Formula	Symmetry	System	Theory	Remark	Result	observed
C3 Mo2 Ti2	R-3m, no. 166	-	DFT (PBEsol)	-	DOS within ~0.2 eV of E$_{F}$ 0.500 states/eV per atom	-
Al3 Hf3 Ni1 Pt2	P-62m, no. 189	-	r²SCAN+SOC	-	DOS within ~0.2 eV of E$_{F}$ 0.255 states/eV per atom	-
Cu2 Se4 Si1	I-42m, no. 121	-	SOGGA	-	DOS within ~0.2 eV of E$_{F}$ 0.698 states/eV per atom	-
WC-type NbN	P-6m2	-	DFT-LDA	-	DOS within ~0.2 eV of E$_{F}$ 0.129 states/eV per atom	-
In2 Pb2 Po2 S3	P-3m1, no. 164	-	DFT-LDA	-	DOS within ~0.2 eV of E$_{F}$ 0.217 states/eV per atom	-
Nb2 S1 Se1 Te2	P3m1, no. 156	-	TASK	-	DOS within ~0.2 eV of E$_{F}$ 1.002 states/eV per atom	-
HfIrAu	Cmcm	-	HISS	-	DOS within ~0.2 eV of E$_{F}$ 0.418 states/eV per atom	-
Zr6CuSn	Pm-3	-	r2SCAN meta-GGA	-	DOS within ~0.2 eV of E$_{F}$ 0.683 states/eV per atom; modulus of rigidity (Hill average) 56.59 GPa; Hill Young's modulus E$_{H}$ 143.8 GPa; second-order elastic constant C$_{11}$ 205.3 GPa; second-order elastic constant C$_{12}$ 53.99 GPa; second-order elastic constant C$_{44}$ 46.52 GPa	-
Bi1 Te1	F-43m, no. 216	-	DFT (PBEsol)	doubtful	DOS within ~0.2 eV of E$_{F}$ 0.817 states/eV per atom; average Fermi velocity 6.263 10⁵ m/s	-
Al3 Ca2 Mg1 Pt4	P-4m2, no. 115	-	DFT-LDA	-	DOS within ~0.2 eV of E$_{F}$ 0.472 states/eV per atom	-
Ag2 Al1 Ba1 Se4	I-42m, no. 121	on the lattice of BaAg2InSe4	r²SCAN+SOC	-	DOS within ~0.2 eV of E$_{F}$ 0.396 states/eV per atom	-
Cr2 Fe1 Ga1 N1	P4/mmm, no. 123	-	DFT-LDA	-	DOS within ~0.2 eV of E$_{F}$ 0.864 states/eV per atom; spin polarization P close to the Fermi level -7.10 %; modulus of rigidity (Hill average) 138.2 GPa; Hill Young's modulus E$_{H}$ 355.2 GPa; second-order elastic constant C$_{11}$ 576.3 GPa; second-order elastic constant C$_{12}$ 113.3 GPa	-
hcp Ni	P6$_{3}$/mmc, no. 194	-3% biaxial strain in the (10-10) plane, other dimensions held	LDA (VWN)	-	DOS within ~0.2 eV of E$_{F}$ 1.909 states/eV per atom; average Fermi velocity 2.003 10⁵ m/s; spin polarization P close to the Fermi level -81.96 %; highest spin magnetic moment among all atomic sites 0.599 μB	unstrained Ni (Fm-3m): ordered moment = 0.62 μB (for Ni, neutron scattering)
Ni2 Sb1 Sn1	P-6m2, no. 187	-	AM05	-	DOS within ~0.2 eV of E$_{F}$ 0.486 states/eV per atom; average Fermi velocity 6.638 10⁵ m/s	-
In1 Pd7	I4/mmm, no. 139	-4.5% uniaxial strain along [001]	DFT (PBEsol)	-	DOS within ~0.2 eV of E$_{F}$ 1.283 states/eV per atom; tension-positive uniaxial stress -3.045 GPa	-
1T-TaS$_{2}$	-	-0.75% uniaxial strain along [11-20]	DFT-LDA	-	DOS within ~0.2 eV of E$_{F}$ 0.474 states/eV per atom; average Fermi velocity 5.568 10⁵ m/s	-